DFT results

Crystal & Space group & Functional & Mean atomic volume [Å^3/atom] & expt. \\
\hline
Bi$_{2}$SnPt$_{3}$ & Cmcm, #63 & r²SCAN & 22.1 & - \\
SiS & Cmc2$_{1}$, #36 & r2SCAN+D4 & 22.3 & - \\
Ti$_{4}$CN$_{3}$ & R$\bar{3}$m, #166 & r2SCAN+rVV10 & 9.6 & - \\
Al$_{2}$La$_{3}$ & Immm, #71 & r²SCAN & 29.3 & - \\
wurtzite LiBr & - & HSE06 & 25.2 & LiBr (Fm-3m): volume = 20.81 Å³/atom (diffraction) \\
Pt$_{5}$Co$_{4}$ & I4/mmm, #139 & r²SCAN & 13.6 & - \\
alpha-SnS & - & optB88-vdW & 25.4 & volume = 24.19 Å³/atom (diffraction) \\
PbTl$_{2}$O$_{4}$ & Fd$\bar{3}$m, #227 & r²SCAN & 16.6 & - \\
Sn$_{2}$InNi$_{3}$ & P6/mmm, #191 & PBEsol & 16.8 & - \\
spinel ZnIn2O4 & Fd-3m & r2SCANh & 12.6 & - \\
MoTeS & P$\bar{3}$m1, #164 & r2SCAN+D4 & 21.8 & - \\
C15 LuFe2 & Fd-3m & r²SCAN & 15.6 & - \\